Formula  Space group  Case  Functional  Remark  Result  lab value
Cu4TiS4(001) surface  I-42m, #121  16.0 Å thick  GGA-PBE  -  ionisation energy 5.57 eV  -
B2 FeCo(110) surface  -  4.0 Å thick  GGA-PBE  -  surface formation energy 2.23 J/m²  -
beta-GaS  -  two-dimensional (2D) nanosheet, N = 2 layers  revPBE+D3  -  theoretical Eg 2.14 eV  GaS (beta-GaS, hexagonal layered, P63/mmc): band gap = 2.44 eV (few layers, 10.3 nm, spectroscopic imaging ellipsometry)
CoNi(11-20) surface  R-3m, #166  6.1 Å thick  DFT-LDA  doubtful: it includes the strain energy of another functional's geometry  surface formation energy 3.31 J/m²  -
Re2WMoTe8  Pm, #6  -  GGA-PBEsol  doubtful: it includes the strain energy of another functional's geometry  enthalpy of mixing ΔH_mix from the Pm end members W3MoTe8 and Re3MoTe8 -8.449 meV atom⁻¹  -
MoO3-II  P21/m  sheet, 1 layer  r²SCAN  -  ionisation energy 8.86 eV  MoO3 (Pnma): ionisation energy = 9.5 eV
HfTa2C3  Immm, #71  -  r²SCAN  -  density of states N(E) averaged over approximately EF ± 0.4 eV 0.262 states/eV per atom  -
NaYS2  R-3m, #166  -  PBE0@PBE  -  theoretical minimum direct energy gap 5.000 eV  -
ZrCrCN(11-20) surface  P3m1, #156  7.6 Å thick  GGA-PBEsol  -  net magnetic moment μ 0.11 μ_B/atom  -
cubic PdSe2  -  -  MACE-MPA-0 (machine-learned potential)  -  V/N 20.4 Å³/atom  PdSe2 (Pbca): volume = 21.20 Å³/atom (diffraction)
ordered ZrS1.5Se0.5  P-3m1, #164  neutral S-site vacancy (V_S) (site 2 of 3), supercell size: 36 atoms, reference: pure elements  GGA-PBE  doubtful: it includes the strain energy of another functional's geometry  E_f 3.21 eV  -
rutile SnO2(100) surface  P42/mnm, #136  12.1 Å thick  MS2  doubtful: it includes the strain energy of another functional's geometry  surface formation energy 1.40 J/m²  -
CoPtGeSi  P21, #4  -  PET-OMat-S (machine-learned potential)  -  GH 47.14 GPa; E_Hill 128.5 GPa  -
GaAl3B2N6  Cm  Pb substituting for Al (site 3 of 3), 1 in 9  r²SCAN  doubtful: it includes the strain energy of another functional's geometry  substitution energy E_sub 8.06 eV  -
NiCu  Pm-3m, #221  -  GGA-PBEsol  -  ΔHf 0.09 eV per atom  -
Mo5B2Si  I4/mcm  Cr substituting for Mo (4-fold site), 5% Cr  r2SCAN+rVV10  -  density of states N(E) averaged over approximately EF ± 0.4 eV 0.602 states/eV per atom  -
Ge2N2O  Cm  neutral Ge vacancy, 30-atom cell  GGA-PBEsol  -  avg. 1NN radial relaxation around the defect (+ outward, − inward) -0.006 Å; largest atomic shift in the host crystal 0.301 Å  -
Ir2SbAsS2  P21, #4  Te on the Sb site (Te_Sb), 1 out of 4  GGA-PBEsol  -  lattice constant a 5.916 Å; unit-cell parameter b 5.916 Å; c 5.922 Å; per-atom volume change ΔV/V0 0.410 %  -
InBPAs(11-20) surface  P3m1, #156  7.4 Å thick  PET-OMat-S (machine-learned potential)  -  surface formation energy 0.23 J/m²  -
Ta2O5(010) surface  Cmmm, #65  19.7 Å thick  GGA-PBEsol  -  ionisation energy 5.67 eV  -
Si3GeSn2(100) surface  Imm2, #44  H-capped slab of thickness 4.1 Å  GGA-PBEsol  -  ionisation energy 4.85 eV  -
orthorhombic ZnGeN2  -  -  PET-OMAD-S (machine-learned potential)  -  V/N 11.3 Å³/atom  volume = 11.40 Å³/atom (diffraction)
NbAs  I41md  (100) surface, 6.9 Å film  GGA-PBEsol  -  surface formation energy 2.49 J/m²  -
AuAsTe2(11-20) surface  P3m1, #156  7.0 Å thick  GGA-PBEsol  -  ionisation energy 4.65 eV  -
BaMgC2O6(11-20) surface  R-3m, #166  10.1 Å thick  DFT-LDA  -  ionisation energy 6.82 eV  -
Sn3Si8Ge  P31m, #157  neutral Ge-on-Si antisite defect (Ge_Si) (next to 1 Ge, 2 Si and 1 Sn), 36-site supercell  r²SCAN  -  avg. 1NN radial relaxation around the defect (+ outward, − inward) 0.037 Å; largest atomic shift in the host crystal 0.040 Å  -
Ge2Sb2Se5  P-3m1, #164  two-dimensional (2D) nanosheet, 1 layer thick  HSE06@PBE  -  ionisation energy 5.42 eV  -
ordered AlP0.25As0.75  Cm, #8  -  PET-MAD-S 1.6 (machine-learned potential)  -  ΔHf -0.64 eV per atom  -
LiTaO3  Cmcm, #63  F on the O site (F_O) (next to 2 Li and 1 Ta), 8.33% F doping  HSE  doubtful  cell spin magnetic moment 0.000 Bohr magnetons; highest spin moment of any atom 0.000 Bohr magnetons  -
2H-SnS2  P-3m1  sheet, 5 layers  DFT-LDA  -  mh* (harmonic average over directions) 1.878 m_0  -
Ca2Mg4AsN3  Cm, #8  -  GGA-PBE  -  lattice constant a 14.50 Å; unit-cell parameter b 3.705 Å; c 6.623 Å  -
α-WB(110) surface  I41/amd, #141  5.5 Å thick  rev-vdW-DF2  -  E_vac − EF 5.08 eV  -